First-principles data

At the BEEF-vdW level, CsMnBr$_3$ [P6$_3$/mmc] shows a volume of 36 Å³/atom. In experiments on CsMnBr3 (P63/mmc), the volume is 32.76 Å³/atom (diffraction).

According to DFT (PBEsol), cubic Laves phase HoPt$_2$ has a volume of 18 Å³/atom. Measurements on it find a volume of 18.23 Å³/atom (diffraction).

At the LAK level, A15 V$_3$Ir shows a volume of 14 Å³/atom. Experiment gives it a volume of 13.70 Å³/atom (diffraction).

At the PBE0 level, Ti4O7 [P-1] shows a volume of 11 Å³/atom. Measurements on it find a volume of 10.59 Å³/atom (diffraction).

At the DFT (PBE) level, CsCl-type HoRh shows a volume of 20 Å³/atom. Experiment gives it a volume of 19.26 Å³/atom (diffraction).

According to HSE06+D3, α-FeP4 [P21/c] has a volume of 14 Å³/atom. As measured, FeP4 (C2221) has a volume of 14.13 Å³/atom (diffraction).

At the HSE06+D3 level, LiAlSi2O6 [C2/c] shows a volume of 10 Å³/atom. When it is measured, the volume is 9.76 Å³/atom (298 K, diffraction).

According to revTPSS, MoI$_2$ [Cmce] (remark: it relaxed far from the starting structure) has a volume of 39 Å³/atom. Experiment gives it a volume of 34.64 Å³/atom (diffraction).

According to PBE+D3, YAuGe [P63mc] has a volume of 20 Å³/atom. Measurements on YAuGe (P63mc) find a volume of 20.52 Å³/atom (diffraction).

At the vdW-DF-cx level, tetragonal BiOI [P4/nmm] shows a volume of 24 Å³/atom. Experiment gives BiOI (P4/nmm) a volume of 24.16 Å³/atom (diffraction).

At the HSEsol level, Tl$_3$VS$_4$ [I$\bar{4}$3m] shows a volume of 26 Å³/atom. In experiments on it, the volume is 26.41 Å³/atom (diffraction).

According to revPBE+D3, FeB-type LaSi has a volume of 24 Å³/atom. Experimentally, it has a volume of 25.16 Å³/atom (diffraction).

According to AM05, lawsonite (CaAl$_2$Si$_2$O$_7$(OH)$_2$·H$_2$O) [Cmcm] has a volume of 9 Å³/atom. In the lab, it shows a volume of 8.89 Å³/atom (296 K, diffraction).

At the revTPSS level, CrB-type ScSi shows a volume of 18 Å³/atom.

At the hybrid DFT (HSE06) level, hexagonal Laves phase LaOs$_2$ shows a volume of 19 Å³/atom. Experimentally, LaOs2 (Fd-3m) has a volume of 19.29 Å³/atom (diffraction).

At the AM05 level, KGaSnSe$_4$ [I222] shows a volume of 33 Å³/atom.

According to PBE+U, rock-salt CrN [Fm$\bar{3}$m] has a volume of 9 Å³/atom. As measured, it has a volume of 8.92 Å³/atom (diffraction).

According to r2SCAN-L, Rh$_2$Si [Pnma] has a volume of 13 Å³/atom.

At the AM05 level, orthorhombic ZnSb shows a volume of 24 Å³/atom. In experiments on it, the volume is 24.41 Å³/atom (diffraction).

At the r2SCAN+D4 level, Cs$_2$HgSn$_3$S$_8$ [P2$_1$2$_1$2$_1$] shows a volume of 31 Å³/atom. Experiment gives Cs2HgSn3S8 (P212121) a volume of 30.25 Å³/atom (293 K, diffraction).

At the r2SCAN, at 300 K with vibrations level, L12 ScAl$_3$ shows a volume of 17 Å³/atom.

At the r2SCAN0 level, SmPO4 [P21/c] shows a volume of 12 Å³/atom. When it is measured, the volume is 11.85 Å³/atom (diffraction).

At the PET-OMATPES (a learned potential that was trained on r2SCAN), at its own relaxed structure and not DFT's level, H$_4$B$_2$O$_4$ [P2$_1$/c] shows a volume of 9 Å³/atom. Experimentally, H4B2O4 (P21/c) has a volume of 8.98 Å³/atom (273 K, diffraction).

At the r2SCAN+rVV10, at 300 K with vibrations level, HgIn$_2$Te$_4$ [I$\bar{4}$2m] shows a volume of 35 Å³/atom. Experimentally, HgIn2Te4 (I-4) has a volume of 33.81 Å³/atom (diffraction).